Task: estimate the DFT (r2SCAN) result for ζ-niobia.
Answer: calculated band gap 3.0 eV
In the lab, Nb2O5 (amorphous) shows a band gap of 3.4 eV.

Q: What does LAK give for a 2D form of WMo₂S₄TeSe (strained +1.5% along both in-plane axes)?
A: The calculated band gap is 1.6 eV.

Q: What does DFT-PBEsol give for IGZO (space group R3m)?
A: The calculated band gap is 1.1 eV.
In the lab, InGaZnO4 (R-3m) shows a band gap of 3.27 eV (powder, optical gap).

Q: What does HSE06@PBE give for ordered Mg₀.₂₅Cd₀.₂₅Zn₀.₅O (space group P3m1)?
A: The calculated band gap is 1.8 eV.

Task: estimate the DFT-PBE result for a 2D form of SnMgO₂ (uniaxially strained by +3% along a shortest lattice vector, transverse dimensions unchanged).
Answer: calculated band gap 2.4 eV

Task: estimate the BLYP result for HfNiSi2 (space group Pmma).
Answer: calculated band gap 0.0 eV

Q: What does DFT-PBE give for lanthanum oxychloride (space group P4/nmm)?
A: The calculated band gap is 4.6 eV.

Task: estimate the DFT (LDA) result for Ta₂RuFe (space group P4/mmm).
Answer: calculated band gap 0.0 eV